Benchmark for Li2TeO4 (P4122)

Volume
- calculated, r2SCAN: 10.81 Å³/atom
- calculated, MACE-MPA-0+D3(BJ) (machine-learned potential): 10.87 Å³/atom
- calculated, HSE06: 10.82 Å³/atom
- calculated, PBEsol: 10.9 Å³/atom
- calculated, r²SCAN+rVV10: 10.66 Å³/atom
- calculated, r²SCANh: 10.71 Å³/atom
- calculated, SCAN: 10.76 Å³/atom
- calculated, r²SCAN+D4: 10.67 Å³/atom
- expt.: 10.82 Å³/atom (diffraction)

Density
- calculated, r²SCAN+rVV10: 4.57 g/cm³
- calculated, r²SCAN+D4: 4.57 g/cm³
- calculated, r²SCANh: 4.55 g/cm³
- calculated, PBEsol: 4.47 g/cm³
- calculated, HSE06: 4.5 g/cm³
- calculated, r2SCAN: 4.51 g/cm³
- expt.: 4.48 g/cm³ (tetragonal, distorted inverse spinel, measured density)

Lattice constant a
- calculated, PBEsol: 6.053 Å
- expt.: 6.045 Å (tetragonal, distorted inverse spinel, X-ray diffraction)